We ran optB86b-vdW on TlSe-type InTe (remark: doubtful: it includes the strain energy of another functional's geometry) and found that its heat of formation is -0.28 eV atom⁻¹. In experiments on it, the formation enthalpy is -17.2 kcal/mol (298 K).
When the (001) surface of AgAl3 (C2/m) (14.4 Å film) is calculated with LDA, the WF is 4.33 eV.
We ran PET-MAD-S 1.6 (machine-learned potential) on ScSbGe2Se5 (P3m1) (remark: doubtful: it includes the strain energy of another functional's geometry) and found that its enthalpy of mixing ΔH_mix from the P3̄m1 end members Sc₂Ge₂Se₅ and Sb₂Ge₂Se₅ is -5.707 meV atom⁻¹.
We ran PBE on a (0001) slab of quartz (SiO₂) (#152) (7.4 Å thin film) and found that its E_surf is 2.22 J/m^2. In experiments on SiO2 (quartz, P3121), the mean surface energy is 0.78 J/m² (powder).
When a (010)-oriented Sn₂CuAu surface (#44) (10.7 Å thin film) is calculated with PBE, the E_surf is 0.89 J/m^2.
When PtMg₂Si (#194) is calculated with PBEsol, the lattice parameter a is 4.272 Å, the unit cell dimension c is 8.474 Å, the density is 6.739 g cm⁻³, the average nearest-neighbor distance ⟨dNN⟩ is 2.640 Å and the shortest interatomic distance is 2.466 Å. Experimentally, PtMg2Si (P63/mmc) has a = 4.254, c = 8.542 Å (diffraction).
When a sheet of Sn₃SiS₈ (#12) (2 monolayers) is calculated with PBE+D3(BJ), the average nearest-neighbor distance ⟨dNN⟩ is 2.442 Å, the distance between the outermost atomic planes is 8.829 Å and the mean interlayer distance is 5.829 Å.
We ran r2SCAN on the (010) surface of Li3Al2GaO6 (C2/m) (8.5 Å film) and found that its IP is 6.29 eV.
We ran RPBE on a neutral silicon vacancy (site 5 of 5) in Sn₃Si₅ (#160) (supercell of 32 atoms) and found that its density of states within about 0.4 eV of the Fermi energy is 0.164 states/eV per atom.
We ran PET-OMat-S (machine-learned potential) on Al₅Cu₂Ni₃ (#123) and found that its softest optical mode frequency at q = 0 (negative if unstable) is 88.23 cm-1.
When a sheet of BiBr₃ (#12) (1 monolayer) is calculated with rev-vdW-DF2, the electron affinity (EA) is 4.41 eV.
When a neutral sulfur-on-platinum antisite defect in cooperite (PtS) (32-atom supercell at -0.75% equibiaxial strain parallel to (001), S-rich growth conditions) is calculated with PET-MAD-S 1.6 (machine-learned potential), the formation energy E_f is 0.55 eV.
When GaInPt (#216) is calculated with PBE, the density of states within about 0.2 eV of the Fermi energy is 0.383 states/eV per atom and the ⟨vF⟩ is 10.85 10⁵ m/s.
When the (001) surface of LiNiO2 (I41/amd) (4.2 Å film) is calculated with r2SCAN, the WF is 5.49 eV.
When Hf₄CN₃ (#221) is calculated with LDA, the heat of formation is -1.96 eV atom⁻¹.
When rhombohedral In₂O₃ is calculated with rev-vdW-DF2 (remark: doubtful: it includes the strain energy of another functional's geometry), the heat of formation is -1.73 eV atom⁻¹. When it is measured, the formation enthalpy is -925.92 kJ/mol (α, 298 K).
We ran r2SCAN on a neutral sodium-on-nickel antisite defect in NiNa₂O₂ (#71) (35-atom cell, μi = μi(pure element)) and found that its formation energy E_f is 0.85 eV.
When a sheet of Ge₂SSe (#26) (1 monolayer) is calculated with r2SCAN, the electron affinity (EA) is 3.19 eV.
We ran PBEsol on the (100) surface of Ru2GeSi (P21) (14.4 Å film) (remark: doubtful: it includes the strain energy of another functional's geometry) and found that its E_surf is 2.08 J/m^2.
When Ti₂GeSiO₈ (#5) is calculated with r2SCAN, the harmonic average of the effective mass of holes over crystal directions is 2.105 m_0 and the ω_max(Γ) of the simulation cell is 1099 cm-1.
When a (112̄0)-oriented RuTa surface (#166) (8.7 Å thin film) is calculated with PBEsol, the E_surf is 2.52 J/m^2.
When a neutral aluminum vacancy (next to 4 As) in Al₂AsSb (#115) (supercell of 32 atoms) is calculated with PBE+D3(BJ) (remark: doubtful), the net spin magnetic moment per cell is 0.198 μ_B and the maximum spin magnetic moment on a single atom is 0.039 μ_B.
We ran PBE on gamma-FeTiH₂ (#65) (remark: doubtful) and found that its density of states within about 0.4 eV of the Fermi energy is 0.664 states/eV per atom.
We ran PBE on a (0001)-oriented SnGe surface (#166) (7.2 Å film with H-terminated surfaces) and found that its IP is 4.66 eV.